At the PBEsol level, PtNiSi2 (Pmn21) (external pressure of 12 GPa) shows a maximum first-shell Si–neighbour separation r_max of 2.665 angstrom and a volume change of -5.499 %.
At the PBEsol level, SbNb2VO10 (Pm) shows a calculated E_g (direct) of 1.091 eV.
According to PBE+D3(BJ), Mo2Se3Te (P3m1) (+1.5% uniaxial strain along [0001]) has a calculated band gap of 0.66 eV. Measurements on Mo2Se3Te (alloy, P63/mmc) find an optical gap of 1.42 eV (1 layer, photoluminescence peak).
According to PBEsol, a two-dimensional crystal of Sn2S3Se (remark: doubtful) has a valence band maximum below the vacuum level of 6.23 eV.